How well do first-principles methods describe Tl2Cu2SnS4 (Ibam)?

Band gap. Calculations give 0.20 eV with DFT-PBE, 0.08 eV with vdW-DF-cx, 0.90 eV with HLE17, on the r2SCAN structure, 0.98 eV with HSEsol, 1.00 eV with r2SCANh, on the r2SCAN structure, 0.00 eV with DFT (LDA), 0.00 eV with DFT-PBEsol, 0.29 eV with SCAN, 1.94 eV with PBE0, 1.87 eV with r2SCAN0, on the r2SCAN structure, 1.29 eV with HISS, on the r2SCAN structure, 1.04 eV with DFT-HSE06, 0.43 eV with DFT-r2SCAN and 0.58 eV with LAK, on the r2SCAN structure. In the lab it is 1.4 eV (powder).

Volume. Calculations give 23.51 Å³/atom with PET-OMat-S (machine-learned potential), 23.02 Å³/atom with r2SCANh, 21 Å³/atom with DFT (LDA), 23.78 Å³/atom with DFT-PBE, 22.56 Å³/atom with MS2, 22.62 Å³/atom with r2SCAN+D4, 25.36 Å³/atom with B3LYP, 21.7 Å³/atom with HSE06+D3, 22.18 Å³/atom with HSEsol, 23.01 Å³/atom with DFT-r2SCAN, 23.46 Å³/atom with DFT-HSE06, 22.42 Å³/atom with AM05, 21.91 Å³/atom with DFT-PBEsol and 23.39 Å³/atom with PBE0. Measurements give 22.58 Å³/atom (175 K, diffraction).